Calculated properties

We ran HSE06 on TiNbCN(110) surface (C2/m, #12) (7.8 Å thick) and found that its work function is 3.06 eV.
We ran PBEsol on Be2Pr2GeO7(100) surface (P-42_1m, #113) (3.8 Å thick) (remark: not the ground state) and found that its net magnetic moment is 0.33 μB/atom.
We ran r²SCAN on AuInBi (P3m1, #156) (remark: doubtful) and found that its density of states within about 0.2 eV of the Fermi level is 0.389 states/eV per atom.
We ran r²SCAN on Hf2FePtSb2 (I-42d, #122) and found that its shear modulus (Hill average) is 75.77 GPa, its Young's modulus (Hill average) is 195.0 GPa, its elastic constant C11 is 253.9 GPa, its elastic constant C12 is 105.6 GPa, its elastic constant C13 is 98.23 GPa and its elastic constant C33 is 260.6 GPa.
We ran PBEsol on a neutral Ti interstitial in Lu2TiO5 (P21/m) (32-atom cell) (remark: doubtful: it relaxed to a cell whose proportions differ from the given one's by over 8%) and found that its net spin moment of the cell is 2 μB and its largest spin moment on one atom is 0.355 μB.
We ran PET-OMat-S (machine-learned potential) on LaRhNiSnAs(100) surface (P4/nmm, #129) (6.4 Å thick) (remark: doubtful: the cell's symmetry or starting geometry may have kept it from a lower structure) and found that its surface energy is 0.88 J/m2.
We ran LDA on NbWAlC (P-3m1, #164) and found that its density of states within about 0.4 eV of the Fermi level is 0.427 states/eV per atom.
We ran r²SCAN on a neutral In interstitial (In_i) in Ca2InBi5 (I4/mmm, #139) (supercell of 32 atoms) and found that its density of states within about 0.4 eV of the Fermi level is 0.458 states/eV per atom.
We ran r2SCAN+D4 on a neutral In-site vacancy (V_In) in InGaTe3 (P1, #1) (relative to the pure elements, supercell of 30 atoms) and found that its formation energy is 1.99 eV.
We ran DD-RSH-CAM on distrontium stannate (Sr2SnO4) (Cmce, #64) and found that its calculated widest gap near the Fermi level is 6.257 eV and its calculated gap between filled and empty levels is 6.257 eV. When Sr2SnO4 (Cmce) is measured, the optical gap is 4.6 eV (roughly, at an unstated temperature, by optical absorption).
When a neutral O interstitial in WV3SeTe7 (Cm) (36-atom cell) is calculated with rVV10 (remark: doubtful: it relaxed to a cell whose proportions differ from the given one's by over 8%), the density of states within about 0.4 eV of the Fermi level is 0.519 states/eV per atom, the spin polarisation near the Fermi level is -3.55 %, the net spin moment of the cell is 7.956 μB and the largest spin moment on one atom is 1.013 μB.
When the (100) face of scandium nickel borocarbide (ScNi2B2C) (I4/mmm, #139) (5.0 Å thick) is calculated with HSE06, the calculated band gap is 0.00 eV. In the lab, bulk ScNi2B2C (I4/mmm) shows a band gap of 0 eV (a metal, no gap).
We ran r²SCAN on the (101) surface of Y2ScCu3 (P4/mmm) (12.7 Å film) and found that its work function is 3.33 eV.
When the (110) surface of Sc5Ir4In (P4/mmm) (8.8 Å film) is calculated with LAK (remark: doubtful: it includes the strain energy of another functional's geometry), the surface energy is 1.67 J/m2.
We ran r²SCAN on MgZnSn3O8 (Cm, #8) and found that its lattice constant a is 9.940 Å, its lattice constant b is 6.129 Å and its lattice constant c is 5.373 Å.
We ran r2SCAN+SOC on the (11-20) surface of CuSiAsS (R3m) (7.5 Å film) and found that its ionization energy is 5.34 eV.
When La2AuSb4 (P-4m2, #115) is calculated with rSCAN, the density of states within about 0.4 eV of the Fermi level is 0.431 states/eV per atom.
We ran EAM (force field) on Ta2Ti2Mo5 (Fmm2, #42) and found that its bulk modulus is 205 GPa.
When YbRu2Si2 (I4/mmm, #139) is calculated with PBEsol, the density of states within about 0.2 eV of the Fermi level is 2.642 states/eV per atom.
We ran r2SCAN+SOC on Pb at the Mg position (Pb_Mg) in Mg2AuZn3 (R-3m, #166) (Pb doping level: 25%) and found that its density of states within about 0.4 eV of the Fermi level is 0.281 states/eV per atom.
When a neutral Ga interstitial (Ga_i) in Sr2AgGa3Ge4 (P-4m2, #115) (supercell of 30 atoms) is calculated with PBEsol, the density of states within about 0.4 eV of the Fermi level is 0.314 states/eV per atom.
We ran r²SCAN on VPtGa (I4mm, #107) and found that its formation energy is -0.49 eV/atom.
We ran r²SCAN on K2RbTlCd2Si2S8 (P222, #16) and found that its hole mass (harmonic mean over directions) is 1.818 m_e.
We ran TASK on ScNiF5 (C2/c, #15) (remark: not the ground state) and found that its largest spin moment on one atom is 1.800 μB.